Computed values

compound, symmetry, theory, remark, result, observed
CuIn2AsS2, I-4m2, "the study of doping limits (r²SCAN, against HSE06's band edges)", -, n-type Fermi-level limit below EC -0.60 eV; p-type doping limit above the VBM 0.33 eV, -
beta-Ga2Se3, Cc, HSE06, -, computed smallest valence-to-conduction band separation at the same k-point 2.11 eV, "band gap 1.98 eV (β, 300 K, electrical)"
stranskiite (CuZn2(AsO4)2), -, HSE06, -, computed bandgap 4.07 eV, -
RbMo3Te3, P63/m, r²SCAN+rVV10, -, enthalpy of formation -0.59 eV/atom, -
Sc3PdCu8, R-3m, r2SCAN, -, compression modulus 130 GPa, -
Hf(CN2)2 (hafnium carbodiimide), Pbcn, "r²SCAN (on a learned potential's structures, which DFT didn't relax again where its forces were small, with any size correction from that potential's own relaxations)", -, migration energy Em of Cu_i along the easiest route 0.577 eV, -
Ca3Sn2O7, Cmc21, r2SCAN, -, high-frequency relative permittivity 3.74; lowest zone-center optical phonon frequency 96 cm⁻¹; frequency of the highest optical mode at the Γ point (LO–TO splitting included) 712 cm⁻¹, -
Sr2AuP(010) surface, P21/m, "RPA, on RPBE's structures", relaxed again to a volume 8% larger than its try's, CO adsorption energy (RPA) -0.31 eV, -
Y2PS, I41/amd, r²SCAN+rVV10, -, magnetization M 0.00 μB per atom, -
SrPd2Zn3, P6/mmm, r2SCAN, -, ρ 7.50 g/cm^3; signed distance to the hull of all other phases (positive above) -16 meV/atom; cohesive energy 2.96 eV/atom; DOS(EF) 0.42 per eV per atom, -
A15 Nb3Rh(310) surface, -, r²SCAN+rVV10, -, E_vac − EF 4.10 eV, -
ErCoGa, Pnma, PBEsol, -, mean atomic volume 16.6 A^3/atom, volume 17.64 Å³/atom (diffraction)